Simulation summary

## wurtzite cadmium selenide in P63mc, No. 186, ε_[11-20] = +1.5%, uniaxial
r2SCAN results
remark: doubtful
ε(0): 9.9
expt.: unstrained CdSe (wurtzite, P63mc): static permittivity = 10.6 (300 K)

## sodium disulfide (NaS) in P-1, No. 2
PBEsol results
ε(0): 7.0

## 8H-silicon carbide in P63mc, No. 186, ε_[1-100] = -1.5%, uniaxial
r2SCAN results
ε(0): 9.9
expt.: unstrained SiC (α, P63mc): static permittivity = 9.7 (static (0 Hz))

## α-gallium oxide, (10-10) in-plane biaxial strain of -3.6%, no out-of-plane cell relaxation
r2SCAN results
ε(0): 11.7
expt.: Ga2O3 (alpha, corundum, R-3c): static permittivity = 18.01 (film, along c, 300 K, infrared ellipsometry with LST relation)

## SrLa2PbO6 in R-3, on the lattice of SrLa2SnO6
r2SCAN results
ε(0): 24.4

## silver tetracyanoborate (AgBC4N4) in P-43m, No. 215, ε_[001] = -3%, uniaxial
r2SCAN results
ε(0): 3.1

## CaSb2SnO6 in R3, No. 146
PBEsol results
ε(0): 10.4

## silica (SiO2) in P21, No. 4, at a pressure of 8 GPa
PBEsol results
ε(0): 4.7
expt.: SiO2 (amorphous) at ambient pressure: static permittivity = 3.9 (298 K)

## Cs3TeO4F in P-43m, No. 215, (111) plane strained biaxially by +1.5%
PBEsol results
ε(0): 9.4

## InBN2 in P-4m2, No. 115
PBEsol results
remark: doubtful
ε(0): 18.0

## KNaS in P4/nmm, No. 129
PBEsol results
ε(0): 9.0

## Li4OCl2 in I4/mmm, No. 139
r2SCAN+D3(BJ)-ATM results
ε(0): 15.3

## Rb2LiAgThO4 in Cm, No. 8
r2SCAN+D3(BJ) results
ε(0): 11.3

## CsKTe in F-43m, No. 216
PBEsol results
ε(0): 6.5

## strontium nitride fluoride (Sr2NF) in Fd-3m, No. 227
PBEsol results
ε(0): 25.0

## wurtzite ZnSe in P63mc
PBEsol results
remark: doubtful
ε(0): 10.0
expt.: ZnSe (F-43m): static permittivity = 9.1 (unclamped)

## NaYIn2Cl6 in R3, No. 146, using the NaScIn2Cl6 cell parameters
PBEsol results
ε(0): 15.2

## Cs2GeP2 in Ibam, No. 72
PBEsol results
ε(0): 11.1

## lithium hexafluorotitanate (Li2TiF6) in P-31m, No. 162
PBEsol results
ε(0): 11.4

## NaLi2BiCl6 in R3
PBEsol results
ε(0): 10.5

## Mg3ZnTe4 in I-42m, No. 121
PBEsol results
ε(0): 8.8

## CsK4H5 in C2/m, -0.5% biaxial strain in the (001) plane
r2SCAN results
ε(0): 8.4

## TiGeO4 in Cmmm, No. 65
PBEsol results
remark: doubtful: two programs disagree under PBEsol
ε(0): 74.2

## MgTlBiCl6 in P312, No. 149
r2SCAN results
ε(0): 10.1